First-principles data

B2 RuSi, +1.5% (110) biaxial strain | DFT (r2SCAN) (remark: without LO-TO splitting) | highest zone-center phonon 255 cm-1
InAl2Sb3 in I-4m2, No. 119 | DFT-PBEsol (remark: without LO-TO splitting) | highest zone-center phonon 322 cm-1
CaZn2P2 in P-3m1, -0.75% biaxial strain in the (11-20) plane | DFT-PBEsol (remark: without LO-TO splitting) | highest zone-center phonon 303 cm-1
alpha-Sn, -0.75% (001) biaxial strain | DFT-PBEsol (remark: without LO-TO splitting) | highest zone-center phonon 184 cm-1 [experiment: Sn (alpha (diamond cubic), Fd-3m): highest zone-centre phonon = 196.7 cm⁻¹ (film, 300 K, Raman mapping)]